First-principles data

We ran GGA-PBEsol on the cubic lanthanum hexaboride (111) surface [Pm3̄m, cubic] (9.5 Å thick layer) and found that its work function Φ is 4.15 eV. As measured, it has a work function of 2.8 eV (single crystal, (111) face, 300 K, field-emission retarding potential). When monoclinic Rh-Al compound Rh₂Al₉ [P2₁/c, monoclinic] is calculated with SevenNet-0 (machine-learned potential), the formation enthalpy is -0.53 eV/atom.